Simulation summary

Task: estimate the v2-sregTM result for Ba2Se4Ti(100) (I4/mmm) (12.3 Å slab) (remark: doubtful: the gap is so narrow that the bands may be crossed or inverted).
Answer: computed E_gap 0.1 eV

Task: estimate the HSE06 result for ordered Cd0.8Hg0.2O (I4/m).
Answer: N(E) within ~0.2 eV of EF 0.060 states/eV per atom

Q: What does r2SCAN give for Al2Ir2La(100) (P4/nmm) (6.4 Å slab)?
A: The mean nearest-neighbor separation is 2.571 Å, the extent of the slab's atomic coordinates along the surface normal is 4.816 Å and the shortest nearest-neighbor distance is 2.398 Å.

Task: estimate the BEEF-vdW result for Ca3Zn4 (Immm).
Answer: enthalpy of formation -0.3 eV atom⁻¹

Task: estimate the HSE06 result for InRu4Sc3 (C2/m).
Answer: computed E_gap 0.0 eV

Task: estimate the PBEsol result for AlBa2(110) (C2/m) (8.8 Å slab).
Answer: N(E) within ~0.2 eV of EF 1.125 states/eV per atom

Task: estimate the r2SCAN result for the (010) surface of Ta2Se3 (P21/m) (8.4 Å film).
Answer: surface energy 0.9 J/m2

Q: What does SevenNet-0 (machine-learned potential) give for Li3Na2O4Ru (C2)?
A: The G_VRH is 22.66 GPa, the VRH Young's modulus is 60.44 GPa, the largest normal-mode wavenumber at the simulation cell's Brillouin-zone center is 555.0 cm⁻¹, the mixing enthalpy with respect to C2/m Li5RuO4 and C2/m Na5RuO4 is 32.36 meV atom⁻¹, the Poisson's ratio (Voigt–Reuss–Hill average) is 0.334 and the longitudinal wave velocity of the polycrystalline aggregate is 5.320 km s⁻¹.

Q: What does PBEsol give for the (10-10) surface of RuB (P63/mmc) (12.3 Å film)?
A: The computed E_gap is 0.0 eV.

Task: estimate the LDA result for ordered Ba0.5Sr0.5F (R-3m).
Answer: N(E) within ~0.2 eV of EF 0.316 states/eV per atom and average electron speed at the Fermi level 2.696 10⁵ m/s

Task: estimate the r2SCAN+D3(BJ) result for Bi11O12Se9Sn (Amm2) (remark: doubtful).
Answer: maximum local spin moment 0.000 μ_B

Q: What does r2SCAN give for V substituting for Ti (site 3 of 3) in Ti3CrAl2C2 (P3m1) (1 in 12)?
A: The substitution energy E_sub is 0.4 eV.

Task: estimate the HSE06 result for HfNb2Sn(100) (P2_1/m) (8.5 Å slab).
Answer: N(E) within ~0.2 eV of EF 0.663 states/eV per atom

Task: estimate the BEEF-vdW result for a tantalum-for-vanadium substitution (Ta_V) (site 1 of 3) in NbNiV (Amm2) (substitution level 1/12) (remark: doubtful: it includes the strain energy of another functional's geometry).
Answer: substitution energy E_sub 0.7 eV

Q: What does OFR2 give for GeTi5(010) (Cmmm) (6.4 Å slab)?
A: The N(E) within ~0.2 eV of EF is 2.023 states/eV per atom.

Task: estimate the r2SCAN+SOC result for CHfNZr(100) (I-4m2) (4.6 Å slab).
Answer: WF 2.4 eV

Q: What does r2SCAN give for BCuHgSe4Zn (C2) (remark: doubtful: the cell and its end members may not have kept one structure)?
A: The mixing enthalpy with respect to I-4 CuHg2BSe4 and I-4 CuZn2BSe4 is -11.67 meV atom⁻¹.

Q: What does LDA give for Co4FeSi3 (Cmmm)?
A: The computed E_gap is 0.0 eV.

Q: What does GW (G0W0 from HSE06) give for theta-Al2O3?
A: The computed maximum gap around the Fermi energy is 7.849 eV and the computed HOMO-LUMO gap is 7.849 eV.
When it is measured, the band gap is 7.4 eV (θ).

Q: What does vdW-DF-cx give for a gallium-for-indium substitution (Ga_In) in Cu2In (Fd-3m) (substitution level 1/8) (remark: doubtful)?
A: The N(E) within ~0.4 eV of EF is 0.283 states/eV per atom.

Q: What does SevenNet-l3i5 (machine-learned potential) give for Li2Na2P2Sr (R-3m) (remark: without LO-TO splitting)?
A: The top zone-centre optical mode is 345 cm⁻¹.

Task: estimate the LDA+U result for C2N2NiSSe (Cm) (remark: doubtful: it includes the strain energy of another functional's geometry).
Answer: mixing enthalpy with respect to C2/m NiC2N2S2 and C2/m NiC2N2Se2 2.641 meV atom⁻¹

Task: estimate the PBEsol result for Li substituting for In in chalcopyrite CuInS2 (I-42d) (25% Li).
Answer: computed maximum gap around the Fermi energy 0.451 eV and computed HOMO-LUMO gap 0.000 eV
In the lab, undoped CuInS2 (chalcopyrite, I-42d) shows a band gap of 1.55 eV (single crystal, optical absorption).

Q: What does PBEsol give for Y3Zn2Al7 (R-3m) (remark: doubtful)?
A: The N(E) within ~0.4 eV of EF is 0.345 states/eV per atom.